First-principles data

rosiaite-type NiSb2O6 by GGA-PBEsol => largest spin moment on one atom 1.599 μB; vs experimental value: NiSb2O6 (P42/mnm): ordered moment 1.6 μB (for Ni, 1.5 K, neutron powder diffraction)
SrSn2Se3 (Immm) by r²SCAN => energy of formation -1.0 eV/atom
HfMnPtRh (F-43m) by WC => net moment 1.1 μB/atom
ScHfAu4Si2 (Amm2) by r²SCAN => longest distance from Si to its first shell of neighbours 2.975 Å
RuPt2AgIr4 (R-3m) by PBEsol+DMFT => calculated band gap 0.0 eV
MnIr3 (I4/mmm), spins parallel by LDA (remark: doubtful) => volume 13 Å³/atom
Bi2GeO5 (Cmc2_1), -3.6% [010] uniaxial strain by MACE-MPA-0 (machine-learned potential) => energy relative to the unstrained cell 5.981 meV/atom, uniaxial stress, positive in tension -3.449 GPa
NbGeO4 (Cmmm) by PET-OMat-S (machine-learned potential) => volume 11 Å³/atom
N (R-3c) by GW (G0W0 from HSE06) (remark: doubtful: the pseudopotential, basis or grid may have caused an error) => calculated band gap 14.1 eV; vs experimental value: N2 (Pa-3): optical gap 8.5 eV (film, 6 K, VUV absorption)
Ba3SnO4 (Pmm2) by SevenNet-0 (machine-learned potential) (remark: doubtful: it relaxed to a cell whose proportions differ from the given one's by over 8%) => shear modulus (Hill average) 23.15 GPa, Young's modulus (Hill average) 61.35 GPa, Poisson's ratio (Hill average) 0.325, longitudinal speed of sound in a polycrystal 3.849 km/s, transverse speed of sound in a polycrystal 1.959 km/s, elastic Debye temperature 239.0 K
SiS2 (P4_2/nmc) by rVV10 => density 2.403 g/cm³, mean distance to the nearest neighbour 2.175 Å, lattice constant a 3.399 Å, lattice constant c 11.03 Å, mean distance from the Si site to its 4 nearest neighbours 2.175 Å; vs experimental value: SiS2 (orthorhombic, Ibam): density 2.04 g/cm³
UAu2Sn (R-3m), +2.25% axial strain along [1-100] at fixed cross-section by CHGNet 0.3.0 (machine-learned potential) => energy relative to the unstrained cell 2.458 meV/atom, uniaxial stress, positive in tension 1.531 GPa
orthorhombic WO3 (Pbcn), (001)-plane biaxial strain: -2% by HSEsol (remark: doubtful) => hole mass (harmonic mean over directions) 1.537 m_e
C26H16O2 (P2/c) by r²SCAN+D4 => calculated smallest direct gap 2.735 eV
Na4WO5 (I4) by r²SCAN => calculated smallest direct gap 4.098 eV
Cs2SeCl2Br4 (I4/mmm) by WC => calculated smallest direct gap 2.234 eV